formula, space group, system, lab value, method, remark, result
NaYbSiO4, Pnma, -, -, DFT (r2SCAN), -, E_f -3.05 eV atom⁻¹
monoclinic O6Sc2SiSr, C2, -, -, DFT (r2SCAN), -, D_calc 3.80 g/cm^3; energy above the lowest-energy combination of other phases 70 meV per atom; cohesive energy E_c 6.65 eV atom⁻¹
monoclinic Mo4O8Zn, C2, -, -, r2SCAN+U, -, energy of the lowest non-altermagnetic order relative to the lowest altermagnetic order -28.7 meV per magnetic atom
Ni12Al11Si, P4/mmm, "(101) surface, no spin", -, DFT (r2SCAN), -, surface formation energy 2.00 J/m^2
Mn3WN4, I-42m, -, -, DFT (r2SCAN), -, D_calc 6.73 g/cm^3; cohesive energy E_c 5.25 eV atom⁻¹
CoCu2GeAs3, P4/nmm, -, -, r2SCAN+rVV10, -, E_f 0.03 eV atom⁻¹
orthorhombic OPt, Pnma, -, -, DFT (r2SCAN), -, net spin moment 0.00 μ_B/atom
rhombohedral AlCr4, R-3m, "double counting: fixed, bands: pbesol, kelvin: 600", -, PBEsol+DMFT at 600 K with a fixed double counting, -, share of the density of states projected onto magnetic ions at the poorer gap edge in dynamical mean-field theory (0 if there is no gap or a wide band sets it) 0.00 %
rhombohedral NiTe3, R-3, -, -, r2SCAN+rVV10, -, calculated band gap 0.00 eV
cubic BeCo2O4, Fd-3m, -, -, DFT (r2SCAN), -, net spin moment 0.00 μ_B/atom
trigonal Bi2O6U, P-3m1, -, -, r2SCAN+U, -, calculated band gap 1.77 eV
Ni3VO5, P21/m, -, -, r2SCAN+U, -, maximum atomic magnetic moment μ_max 1.70 Bohr magnetons; saturation magnetization 0.39 T; energy change from FM to the most stable non-FM ordering -55 meV per magnetic atom
tetragonal TeZn, P42/mnm, -, "TeZn (cubic, F-43m): band gap = 2.28 eV (300 K, direct)", GW (G0W0 from HSE06), -, calculated band gap 2.89 eV
Mn4Rh2AlGe, I4mm, (112) surface, -, DFT (r2SCAN), -, surface formation energy 1.71 J/m^2
hexagonal AlIn2MnO6, P-6m2, -, -, DFT (r2SCAN), -, mean atomic volume 11.2 Å3/atom
NiAu4S3, Pm, -, -, r2SCAN+rVV10, -, net spin moment 0.00 μ_B/atom
CoTi2Te5, Cmcm, -, -, r2SCAN+rVV10, -, E_f -0.59 eV atom⁻¹
MnGaB, P2/c, -, -, DFT (r2SCAN), the magnetic order is undecided, net spin moment 0.24 μ_B/atom
orthorhombic NaO3Ru, Imma, -, -, hybrid DFT (HSE06), -, calculated E_g (direct) 1.28 eV
monoclinic Ag2MnSSe3, P21, -, -, r2SCAN+rVV10, -, maximum atomic magnetic moment μ_max 4.21 Bohr magnetons; saturation magnetization 0.00 T; energy change from FM to the most stable non-FM ordering -49 meV per magnetic atom
Mg2(BO3)(OH), Pnma, (021) surface, -, r2SCAN+rVV10, -, surface formation energy 0.95 J/m^2
double perovskite CoMnNd2O6, -, transition: Curie, -, "r2SCAN+U fit to orders, Monte Carlo", -, T_C from J_ij fitted to energies of spin configurations 212 K
tetragonal As4CuGaGeSn, I-4, -, -, DFT (r2SCAN), -, E_f -0.17 eV atom⁻¹
tetragonal IrMn2Pd, P4/mmm, "double counting: fixed, kelvin: 600", -, "r2SCAN+DMFT at 600 K with a fixed double counting, paramagnetic", -, DMFT gap in the paramagnetic phase 0.0 eV; maximum persistent local magnetic moment along one axis in the paramagnetic state (DMFT) 3.58 Bohr magnetons; largest single-axis instantaneous local moment from dynamical mean-field theory 3.75 Bohr magnetons
Fe3Ga, Pm-3n, -, -, DFT (r2SCAN), -, E_f -0.05 eV atom⁻¹
NiPt2Cd, P4/mmm, -, -, DFT (r2SCAN), -, bulk modulus B_0 188 GPa
trigonal Mn4Ti5, P-31m, -, -, DFT (r2SCAN), -, E_f -0.10 eV atom⁻¹
triclinic HfMo2O5, P-1, -, -, r2SCAN+rVV10, -, D_calc 8.40 g/cm^3; energy above the lowest-energy combination of other phases 50 meV per atom; cohesive energy E_c 6.73 eV atom⁻¹
tetragonal CLuMn, P42/mmc, -, -, DFT (PBEsol), -, D_calc 9.32 g/cm^3; energy above the lowest-energy combination of other phases 172 meV per atom; N(E_F) 0.60 per eV per atom
marcasite LiO2, -, -, volume = 9.61 Å³/atom (diffraction), DFT (r2SCAN), -, mean atomic volume 9.0 Å3/atom
tetragonal Cu3Te4Zn(101) slab, I-42m, -, -, r2SCAN+rVV10, -, surface formation energy 0.52 J/m^2
monoclinic Li7O2, P21/m, -, -, DFT (r2SCAN), -, D_calc 1.17 g/cm^3; energy above the lowest-energy combination of other phases 14 meV per atom; cohesive energy E_c 3.17 eV atom⁻¹; N(E_F) 0.16 per eV per atom